DFT results

1. PtRb₂Se₂ in Cmc2₁: r²SCAN+rVV10 formation energy -1.0 eV/atom
2. CrHfB₄ in Pbam: r²SCAN formation energy -0.7 eV/atom
3. Fe₃CuNa₂O₈ in P2: r²SCAN formation energy -1.4 eV/atom
4. Mg5Ni2O6(OH)2 in I4/mmm: r²SCAN+U+rVV10 formation energy -2.2 eV/atom
5. GeB₄O₈ in Ccce: r²SCAN+rVV10 formation energy -2.3 eV/atom
6. Fe₆Li₅P₆ in Cmm2: r²SCAN formation energy -0.5 eV/atom
7. Ga2Si4O11 in P1: r²SCAN+rVV10 formation energy -2.7 eV/atom
8. strontium metaantimonate (SrSb₂O₆) in P6₃/mcm: r²SCAN formation energy -2.1 eV/atom
9. IrOs₂Mo in Cmcm: r²SCAN formation energy -0.2 eV/atom
10. NbTi₂Li₂F₁₅ in I4/m: r²SCAN+rVV10 formation energy -3.5 eV/atom
11. Mn₂Na₂Si₂O₇ in C2: r²SCAN formation energy -2.5 eV/atom
12. mercury(II) bromide iodide (HgIBr) in Cm: r²SCAN+rVV10 formation energy -0.4 eV/atom
13. AlW₂ in I4/mmm: GGA-PBE formation energy 0.0 eV/atom
14. natisite-type TiLi₂GeO₅: HSE formation energy -2.4 eV/atom
15. Re₂FeO₆ in P4₂/mnm: r²SCAN formation energy -1.6 eV/atom
16. Cs12Cr5O16F7 in R3: r²SCAN+U formation energy -2.3 eV/atom
17. Fe₂CuTlSe₄ in P4₁22: r²SCAN+rVV10 formation energy -0.4 eV/atom
18. SrKH₃ in P4/nmm: GGA-PBE formation energy -0.4 eV/atom
19. FeMnSe₂ in Pccm: r²SCAN+rVV10 formation energy -0.6 eV/atom
20. MoScSr₂O₆ in P1̄: r²SCAN+U formation energy -3.1 eV/atom
21. chalcostibite copper antimony disulfide: HSE formation energy -0.3 eV/atom; vs experimental value: formation enthalpy -126.9 kJ/mol (powder, 298 K, EMF with a Cu+ solid electrolyte)
22. Cs2HfS3 in Cmcm: r²SCAN formation energy -1.8 eV/atom
23. osmium monosilicide (OsSi) in Pm3̄m: r²SCAN formation energy -0.3 eV/atom; vs experimental value: OsSi (P213): formation enthalpy -65.2 kJ/mol (298 K)
24. BaCeW2N6 in Amm2: r²SCAN formation energy -1.0 eV/atom
25. IrRu₃NaO₈ in Cm: r²SCAN formation energy -1.2 eV/atom
26. Ac₃BN₄ in R3̄c: r²SCANh formation energy -1.4 eV/atom
27. Hg₂MoP₂S₂ in P3m1: r²SCAN+rVV10 formation energy -0.4 eV/atom
28. Os₂NiNb in P4/mmm: r²SCAN formation energy -0.2 eV/atom
29. Ca2Ge in Fm-3m: GGA-PBE formation energy -0.6 eV/atom
30. Cu₂YGeSi in I4mm: r²SCAN formation energy -0.6 eV/atom
31. Be₂Ni₃KSb₂ in R3̄m: r²SCAN+rVV10 formation energy -0.4 eV/atom
32. GdPb₂NaTe₄ in I4/mmm: r²SCAN formation energy -1.0 eV/atom